formula  symmetry  system  observed  theory  remark  result
α-Ti₃AlC₂  -  -3% biaxial (11-20) strain at constant perpendicular cell length  -  DFT-r2SCAN  -  average nearest-neighbour interatomic distance 2.176 Å; shortest C–X distance (X in the first shell) 2.032 Å; maximum first-shell bond length around carbon 2.168 Å
Sr₃MgFe₂O₉  No. 156  -  -  DFT-HSE06  doubtful: two programs disagree under PBEsol  calculated energy gap 1.2 eV
monoclinic benzene (C₆H₆)  -  at a pressure of 1 GPa  C6H6 (P21/c) at ambient pressure: volume 8.31 Å³/atom (120 K, diffraction)  rVV10  -  average volume per atom 9 A^3/atom
RuPd₂NiSi₄  No. 6  under uniaxial strain of -1% in the [010] direction  -  DFT-r2SCAN  -  maximum first-shell bond length around ruthenium 2.514 Å; average transverse strain 0.310 %
Fe3CoPtNi7  Pmmm  +1% biaxial strain in the (001) plane  -  DFT-HSE06  -  total magnetic moment per atom 1.5 Bohr magnetons per atom
VRhCoPt  No. 47  -  -  MACE-MPA-0 (machine-learned potential)  -  formation enthalpy -0.4 eV/atom
SnGe4SeTe4  I4/mmm  -  -  DFT-PBEsol  doubtful: the gap is so narrow that the bands may be crossed or inverted  calculated energy gap 0.1 eV
21R-SiC  R3m  +6.75% shear strain between [1-100] and [0001]  unstrained SiC (3C, F-43m): smallest direct gap 5.8 eV (X5v-X1c critical point transition, assigned with band calculation, reflectivity)  DFT-r2SCAN  -  calculated E_g (direct) 3.117 eV
ZrCrSb  No. 62  under uniaxial strain of +1.6% in the [010] direction  -  r2SCAN+rVV10  -  total magnetic moment per atom 0.0 Bohr magnetons per atom
KHSeO₃  No. 2  -  -  DFT-r2SCAN  -  average volume per atom 14 A^3/atom
Cu₂CdSiS₂Se₂  No. 5  shear strain of +0.75% between the [100] and [010] directions  -  PBE0  -  calculated E_g (direct) 2.558 eV
AcMnTeO₆  No. 162  -  -  DFT-HSE06  not the ground state  maximum site-projected spin moment 3.074 Bohr magnetons